Computed values

Within hybrid DFT (HSE06), ordered Mo0.5W0.5Ge2 (space group Cmmm, #65) (at 12 GPa) is found to have a density of states N(E) averaged over approximately EF ± 0.2 eV of 0.069 states/eV per atom. Within PBEsol+SOC, Ni3PtGe2 (space group P-6m2, #187) is found to have a density of states N(E) averaged over approximately EF ± 0.2 eV of 0.618 states/eV per atom. Within hybrid DFT (HSE06), Nb2LaSi2C (space group P4/mmm, #123) is found to have a density of states N(E) averaged over approximately EF ± 0.2 eV of 0.389 states/eV per atom. Ga6NiSr (space group P4/mmm, #123) was studied in DFT (r2SCAN), where its density of states N(E) averaged over approximately EF ± 0.2 eV equals 0.258 states/eV per atom, its Hill shear modulus equals 38.82 GPa, its E_VRH equals 99.48 GPa, its elastic constant C11 equals 136.4 GPa, its elastic constant C12 equals 29.89 GPa and its elastic constant C13 equals 52.92 GPa. NbTaMn (space group P3m1, #156) (on the lattice of TiTaNb) was studied in DFT (LDA), where its density of states N(E) averaged over approximately EF ± 0.2 eV equals 0.861 states/eV per atom and its average electron speed at the Fermi level equals 4.066 10⁵ m/s. Within hybrid DFT (HSE06), USbTe (space group P4/nmm, #129) is found to have a density of states N(E) averaged over approximately EF ± 0.2 eV of 0.297 states/eV per atom, a spin polarization P close to the Fermi level of 55.58 % and a highest spin moment of any atom of 2.702 Bohr magnetons. As measured, it has an ordered moment of 1.93 μB (tetragonal P4/nmm, single crystal, for U, magnetization). Within WC, ordered Si0.5Sn0.5 (space group Pm-3m, #221) is found to have a density of states N(E) averaged over approximately EF ± 0.2 eV of 0.547 states/eV per atom and an average electron speed at the Fermi level of 13.35 10⁵ m/s. CoFe3N4 (space group P-43m, #215) (+1% biaxial strain in the (001) plane) was studied in LAK, where its density of states N(E) averaged over approximately EF ± 0.2 eV equals 0.375 states/eV per atom. AuCo3Hf4 (space group Pm, #6) was studied in BEEF-vdW, where its density of states N(E) averaged over approximately EF ± 0.2 eV equals 0.717 states/eV per atom. quaternary Heusler GaCoFeMn (+1.5% biaxial strain in the (001) plane) was studied in DFT (LDA), where its density of states N(E) averaged over approximately EF ± 0.2 eV equals 0.988 states/eV per atom, its average electron speed at the Fermi level equals 1.120 10⁵ m/s, its spin polarization P close to the Fermi level equals 87.23 % and its highest spin moment of any atom equals 2.500 Bohr magnetons. Within DFT (LDA), HfNi (space group Pm-3m, #221) (on the lattice of NiTi) is found to have a density of states N(E) averaged over approximately EF ± 0.2 eV of 0.795 states/eV per atom, an average electron speed at the Fermi level of 5.728 10⁵ m/s and a highest spin moment of any atom of 0.000 Bohr magnetons. GaPtLaSi (space group Cmcm, #63) was studied in mBEEF, where its density of states N(E) averaged over approximately EF ± 0.2 eV equals 0.422 states/eV per atom. hexagonal Pd2Ge was studied in DFT (r2SCAN), where its density of states N(E) averaged over approximately EF ± 0.2 eV equals 0.239 states/eV per atom. Within DFT (r2SCAN), PtSi4 (space group Ccce, #68) is found to have a density of states N(E) averaged over approximately EF ± 0.2 eV of 0.083 states/eV per atom. Al2Pd4Mg3 (space group P-3m1, #164) was studied in HSE12s+SOC, where its density of states N(E) averaged over approximately EF ± 0.2 eV equals 0.290 states/eV per atom. AlCo3Nb2 (space group P4/mmm, #123) (+1.5% biaxial strain in the (110) plane) was studied in DFT (LDA), where its density of states N(E) averaged over approximately EF ± 0.2 eV equals 0.899 states/eV per atom.